Calculated properties

The (001) facet of Al₂V₂O₇ (C2/c) (9.7 Å slab) was studied in DFT (PBEsol), where its net magnetic moment μ equals 0.18 μB per atom.

Within r2SCAN meta-GGA, KNaS (Pnma) is found to have a lattice parameter along the a axis of 7.784 angstrom, a b of 4.631 angstrom and a c of 8.298 angstrom. Experimentally, it has a = 7.815, b = 4.597, c = 8.329 Å (X-ray diffraction, on the paper's own axes).